Calculated properties

Crystal; Symmetry; Case; experimental value; Theory; Remark; Result
VTaCO; P6̄m2, No. 187; -; -; BLYP; -; "density of states within about 0.2 eV of the Fermi level 0.752 states/eV per atom; mean Fermi velocity 2.796 10⁵ m/s"
WC-type ruthenium monoboride; -; +1% biaxial strain parallel to (101̄0); unstrained RuB (P-6m2): a = 2.851, c = 2.855 Å (experimental value quoted from the source's ref. 10); r²SCAN; -; "lattice constant c 2.873 Å; density 9.116 g/cm³; mean distance to the nearest neighbour 2.184 Å; shortest distance from Ru to its first shell of neighbours 2.184 Å; longest distance from Ru to its first shell of neighbours 2.193 Å; strain normal to the (10-10) plane -0.625 %"
CuNb2S6; P-1; -; -; PBEsol; -; bulk modulus 48 GPa
Ti₂Ag₄Ni₂B; I4/mmm, No. 139; -; -; SevenNet-l3i5 (machine-learned potential); -; lowest optical phonon at the zone centre (negative if imaginary) -102.7 cm⁻¹
Sc₂InC; R3m, No. 160; -; -; HSE06; -; computed band gap 0.00 eV
zinc tungstate; I4₁/a, No. 88; -; ZnWO4 (P2/c): formation enthalpy = -1231 kJ/mol (298 K, Kubaschewski's thermochemical tables); PBEsol; doubtful: it relaxed to a cell whose proportions differ from the given one's by over 8%; formation energy -1.86 eV per atom
VRuFe₄; F4̄3m, No. 216; -; -; TPSS; doubtful; "density of states within about 0.2 eV of the Fermi level 1.308 states/eV per atom; spin polarisation near the Fermi level -21.60 %; largest spin moment on one atom 2.006 μB"
NbMoNi₄Si₆; Pm, No. 6; -; -; HSE06; -; density of states within about 0.4 eV of the Fermi level 0.237 states/eV per atom